When Ca4LaYSe6 (space group C2/m) is calculated with N12, the V/N is 25.1 Å³/atom. When Al₉LaCa₂ (space group R-3m) is calculated with PBEsol, the near-Fermi-level density of states (DOS, window half-width ≈ 0.4 eV) is 0.462 states/eV per atom, the G_VRH is 41.34 GPa, the Young's modulus (Voigt–Reuss–Hill average) is 102.9 GPa, the elastic stiffness constant C11 is 123.7 GPa, the elastic stiffness constant C12 is 40.99 GPa and the elastic stiffness constant C13 is 35.36 GPa. We ran MACE-MPA-0 (machine-learned potential) on SrGaTlS4 (space group P4/nbm) and found that its E_f is -0.84 eV per atom. We ran PBEsol on Sc3S2 (space group R-3m) (+4.5% shear strain between [11-20] and [0001]) and found that its near-Fermi-level density of states (DOS, window half-width ≈ 0.2 eV) is 0.942 states/eV per atom, its strain energy is 6.166 meV atom⁻¹ and its stress in shear is 2.269 GPa. We ran r2SCAN on A15 BiNb₃ and found that its V/N is 19.2 Å³/atom. We ran HSE06 on Cs₂SN₂ (space group R-3m) and found that its V/N is 30.0 Å³/atom. When FeMnSe₂ (space group P-4m2) is calculated with LDA, the near-Fermi-level density of states (DOS, window half-width ≈ 0.2 eV) is 0.860 states/eV per atom, the average Fermi velocity is 2.487 10⁵ m/s, the spin polarisation near the Fermi level is 5.94 % and the largest single-site spin moment (m_max) is 1.804 Bohr magnetons. We ran PBEsol on Mg₂CaTe₃ (space group Immm) and found that its ρ is 4.728 g/cm^3, its average nearest-neighbor distance is 2.956 Å, its unit-cell parameter a is 4.255 Å, its b is 6.086 Å, its cell parameter along the c axis is 12.79 Å and its mean bond length between the Te site and its 6 nearest neighbours is 3.024 Å. We ran mBEEF on Pt₈Co (space group I4/mmm) (under 15 GPa) and found that its near-Fermi-level density of states (DOS, window half-width ≈ 0.2 eV) is 0.991 states/eV per atom, its spin polarisation near the Fermi level is -15.84 % and its largest single-site spin moment (m_max) is 2.281 Bohr magnetons. When Zn₃HgTe₂S₂ (space group Cm) is calculated with HSE06, the average nearest-neighbor distance around S (CN = 4) is 2.461 Å and the average nearest-neighbor distance around Te (CN = 4) is 2.674 Å. When Ni₂LaSi₂ (space group I4/mmm) is calculated with PET-OMAD-S (machine-learned potential), the bulk modulus B0 is 118 GPa. We ran r2SCAN on ordered In₀.₂Ga₀.₈As (space group R3m) and found that its unit-cell parameter a is 4.068 Å, its cell parameter along the c axis is 49.97 Å, its ρ is 5.345 g/cm^3 and its average nearest-neighbor distance is 2.466 Å. We ran LDA on Al₃CuNi₂ (space group Cmmm) and found that its E_f is -0.56 eV per atom. We ran r2SCAN on SrCa3Ge4 (space group Cm) (+2% uniaxial strain along [100]) and found that its unit-cell parameter a is 9.427 Å, its b is 8.082 Å, its cell parameter along the c axis is 5.947 Å, its ρ is 3.979 g/cm^3, its average nearest-neighbor distance is 2.866 Å and its shortest Ge–X distance (X in the first shell) is 2.578 Å. We ran PBEsol on MoPt2-type Pt₂W ((001) in-plane biaxial strain of +1%) and found that its near-Fermi-level density of states (DOS, window half-width ≈ 0.2 eV) is 0.557 states/eV per atom, its average Fermi velocity is 5.600 10⁵ m/s, its strain energy is 5.839 meV atom⁻¹ and its average in-plane normal stress (+ tensile, − compressive) is 6.142 GPa. We ran PBEsol on ZnCd₂MgS₄ (space group Pmm2) (remark: without LO-TO splitting) and found that its highest-frequency Γ mode without LO–TO splitting is 346 cm-1. We ran MACE-MPA-0 (machine-learned potential) on MgPdCuGa (space group F-43m) and found that its E_f is -0.43 eV per atom. We ran PBEsol on Hg4Sn3PbS4 (space group P3m1) and found that its ρ is 8.163 g/cm^3, its average nearest-neighbor distance is 2.777 Å, its unit-cell parameter a is 8.186 Å, its cell parameter along the c axis is 5.237 Å, its average nearest-neighbor distance around Sn (CN = 6) is 2.891 Å and its average nearest-neighbor distance around Pb (CN = 6) is 2.996 Å. We ran HSE06 on InGa2AlN2P2 (space group Pm) and found that its energy of mixing ΔE_mix (reference states: Ga₃AlN₂P₂ and In₃AlN₂P₂, both in space group Amm2) is 15.72 meV atom⁻¹. When PdMoGeSi (space group Pmn2₁) is calculated with HSE06, the E_f is -0.24 eV per atom. When InS (space group Pnnm) ((001) in-plane biaxial strain of +1%) is calculated with r2SCAN, the calculated min. direct gap is 2.060 eV. Experimentally, unstrained InS (orthorhombic, Pnnm) has a smallest direct gap of 2.58 eV (single crystal, 10 K, optical absorption). When PbLu (space group Cmcm) (lattice fixed to that of ScPb) is calculated with LDA, the calculated VBM–CBM gap is 0.00 eV. We ran GAM on AlCd₃ScO₆ (space group R3m) (lattice fixed to that of ScZn₃AlO₆) and found that its mean clamped-ion dielectric constant is 4.249 and its directionally averaged long-wavelength refractive index is 2.061. When Al5N2P2As (space group R3m) is calculated with HSE06, the near-Fermi-level density of states (DOS, window half-width ≈ 0.2 eV) is 0.020 states/eV per atom. We ran r2SCAN on IrIn2 (space group I4/mcm) (remark: without LO-TO splitting) and found that its highest-frequency Γ mode without LO–TO splitting is 200 cm-1. When SnSe₂ (space group Fd-3m) is calculated with r2SCAN+D3(BJ), the V/N is 26.5 Å³/atom. In the lab, SnSe2 (P-3m1) shows a volume of 25.64 Å³/atom (diffraction). When BiGaCdSe (space group R3m) is calculated with r2SCAN, the lowest zone-center optical phonon frequency (negative if imaginary) is 34.25 cm-1. We ran MACE-MPA-0 (machine-learned potential) on W₂TaTiSi₂ (space group Fmm2) and found that its G_VRH is 124.4 GPa, its Young's modulus (Voigt–Reuss–Hill average) is 323.2 GPa, its Voigt-Reuss-Hill Poisson ratio ν_VRH is 0.298, its longitudinal sound speed in the polycrystalline material is 5.998 km/s, its speed of sound (shear waves, polycrystal) is 3.215 km/s and its θD from the mean sound velocity is 433.4 K. When KLiHgTe2 (space group I-4m2) is calculated with r2SCAN, the V/N is 31.3 Å³/atom. We ran r2SCAN+D3(BJ)-ATM on InGa4P3Sb2 (space group R3m) (+3% biaxial strain in the (0001) plane) and found that its V/N is 25.5 Å³/atom. When PbSnSi₂S₆ (space group P312) is calculated with HLE17, the hole conductivity effective mass (directional harmonic mean) is 1.810 m_e. We ran PBEsol on SnPb₇Te₈ (space group P4/mmm) (remark: without LO-TO splitting) and found that its highest-frequency Γ mode without LO–TO splitting is 102 cm-1.